Computed values

PBEsol run on body-centered cubic vanadium metal, substitutional Pd impurity, 1 in 32 finished: density of states within about 0.4 eV of the Fermi level = 1.460 states/eV per atom
OFR2 run on Mg3Y2Lu2Co2 (P2/m) finished: density of states within about 0.4 eV of the Fermi level = 0.868 states/eV per atom
rev-vdW-DF2 run on TaWSi4 (C2/m), Sb at the Si position (next to 5 Si, 4 Ta and 1 W), 1 in 24 finished: density of states within about 0.4 eV of the Fermi level = 0.242 states/eV per atom
r2SCAN run on CrAu4 (I4/m) finished: density of states within about 0.4 eV of the Fermi level = 0.439 states/eV per atom, spin polarisation near the Fermi level = 36.17 %, largest spin moment on one atom = 3.884 μB; vs measured: ordered moment 3.2 μB (Au4X structure, for Cr, literature magnetic measurement)
PBEsol run on Ta2Pt9Ag (P4/mmm), neutral Pt monovacancy (site 1 of 4), 24-atom cell finished: density of states within about 0.4 eV of the Fermi level = 0.469 states/eV per atom
rVV10 run on ZrTi2SnS8 (P2/m), Nb at the Sn position, 1 in 4 finished: density of states within about 0.4 eV of the Fermi level = 0.248 states/eV per atom
mBEEF run on NbIn (I4/mmm) finished: density of states within about 0.4 eV of the Fermi level = 0.618 states/eV per atom
r2SCAN run on Mn5Co6Ge (Immm) finished: density of states within about 0.4 eV of the Fermi level = 0.638 states/eV per atom, spin polarisation near the Fermi level = 61.25 %, largest spin moment on one atom = 3.143 μB
rev-vdW-DF2 run on ordered Ta0.5Nb0.5C (P4/nmm) finished: density of states within about 0.4 eV of the Fermi level = 0.343 states/eV per atom
rMS-RPBEl run on HfPtAl (P-62m), Ag at the Pt position (next to 3 Al and 6 Hf), 1 in 9 finished: density of states within about 0.4 eV of the Fermi level = 0.379 states/eV per atom
HSE06 run on Sc6In2N (Fm-3m), neutral In vacancy, 36-atom cell finished: density of states within about 0.4 eV of the Fermi level = 0.730 states/eV per atom
r2SCAN run on Hf3Zr2Nb2N7 (R3m), Bi at the Nb position (site 2 of 2), 16.7% Bi finished: density of states within about 0.4 eV of the Fermi level = 0.308 states/eV per atom
r2SCAN run on NbIr3 (Pm-3m), Mg substituting for Ir, 1 in 24 finished: density of states within about 0.4 eV of the Fermi level = 0.404 states/eV per atom
rev-vdW-DF2 run on Sc2Zn3Si (Fmmm), neutral Zn monovacancy (site 1 of 2), 36-atom cell finished: density of states within about 0.4 eV of the Fermi level = 0.552 states/eV per atom
BLYP run on Ca3TaNb3N8 (R-3m) finished: density of states within about 0.4 eV of the Fermi level = 0.263 states/eV per atom
HSE06 run on ErPdCu4 (F-43m), Li at the Pd position, 1 in 4 finished: density of states within about 0.4 eV of the Fermi level = 0.399 states/eV per atom, spin polarisation near the Fermi level = 3.37 %, net spin moment of the cell = 13.67 μB, largest spin moment on one atom = 3.087 μB
r2SCAN run on Hf3Se (Cmcm), Zr substituting for Hf (15-fold site), 1 in 18 finished: density of states within about 0.4 eV of the Fermi level = 0.595 states/eV per atom
rev-vdW-DF2 run on SrPt2CuGa (I-4m2) finished: density of states within about 0.4 eV of the Fermi level = 0.435 states/eV per atom
PBEsol run on B2 rhodium aluminide, Sb at the Al position, 1 in 16 finished: density of states within about 0.4 eV of the Fermi level = 0.475 states/eV per atom
HSE06 run on ordered TiV2Mo0.5W0.5Si2 (Cm) finished: density of states within about 0.4 eV of the Fermi level = 0.467 states/eV per atom, energy of mixing from TiV2WSi2 and TiV2MoSi2 in the Amm2 structure = 0.240 meV/atom
PBEsol run on Ta3V3Si2Ge (P-6) finished: density of states within about 0.4 eV of the Fermi level = 0.867 states/eV per atom, spin polarisation near the Fermi level = -4.14 %, shear modulus (Hill average) = 95.52 GPa, Young's modulus (Hill average) = 248.4 GPa, highest zone-centre vibration of the computed cell = 463.7 cm⁻¹, largest spin moment on one atom = 0.432 μB
HSE06 run on TaMo3 (P4/mmm), neutral Ta antisite on the Mo site (site 2 of 4), 32-atom cell finished: density of states within about 0.4 eV of the Fermi level = 0.391 states/eV per atom
HISS run on Sr2CuSi (R3m) finished: density of states within about 0.4 eV of the Fermi level = 0.496 states/eV per atom
SG4 run on Ca6Ti11SbO24 (Cm) finished: density of states within about 0.4 eV of the Fermi level = 0.399 states/eV per atom